Calculated properties

crystal & space group & theory & atomic volume [A^3/atom] & observed \\
\hline
Sc$_5$Pd$_4$Ge$_6$ & #71 & r2SCAN meta-GGA & 17.5 & - \\
Sr2Pb2HoCu3O8 & P4/mmm & r2SCAN+U & 14.3 & - \\
MnTaO$_4$ & #12 & r2SCAN+U & 12.8 & - \\
LiCe$_2$PuS$_5$ & #36 & r2SCAN meta-GGA & 22.5 & - \\
Mg$_4$Ag$_2$Zn$_2$Ga & #2 & r2SCAN meta-GGA & 18.1 & - \\
C$_{10}$H$_{13}$Cl$_3$CoN$_4$ & #9 & r2SCAN+rVV10 & 10.8 & - \\
BaLa$_3$Cr$_3$TiO$_{12}$ & #13 & r2SCAN+U & 12.0 & - \\
MgPt7Bi2P2 & I4/mmm & r2SCAN meta-GGA & 18.8 & - \\
C5H14AsF3O2P2 & P-1 & r2SCAN+rVV10 & 9.4 & volume 9.89 Å³/atom (120 K, diffraction) \\
Ti$_2$CrIr$_2$PdAl$_2$ & #115 & r2SCAN meta-GGA & 14.2 & - \\
SrY$_2$Al$_9$ & #166 & r2SCAN meta-GGA & 20.2 & - \\
Ti$_4$MnFe$_3$ & #123 & r2SCAN meta-GGA & 12.8 & - \\
Bi$_2$PdF$_8$ & #12 & r2SCAN+rVV10 & 12.9 & - \\
Ba$_2$CdCl$_6$ & #14 & r2SCAN+rVV10 & 28.2 & - \\
FePd5Au4 & P4/mmm & r2SCAN meta-GGA & 15.7 & - \\
Ba$_2$OsOF$_6$ & #9 & r2SCAN meta-GGA & 15.7 & - \\